Calculated properties

Task: estimate the AM05 result for TaNb2W3 (P4/mmm).
Answer: density of states within about 0.4 eV of the Fermi level 0.710 states/eV per atom

Task: estimate the HSE result for RbPbSbCl6 (P312) (at 1 GPa).
Answer: calculated smallest direct gap 3.789 eV

Experiment gives ZnS0.4Se0.6 (alloy, F-43m) a band gap of 2.83 eV (film, optical transmittance).
Task: estimate the TPSSh result for Zn5S2Se3 (Imm2).
Answer: calculated band gap 2.41 eV

Q: What does r2SCAN+D3(BJ)-ATM give for Rb2MgI3Cl (Immm)?
A: The highest zone-centre vibration of the computed cell is 271.4 cm⁻¹.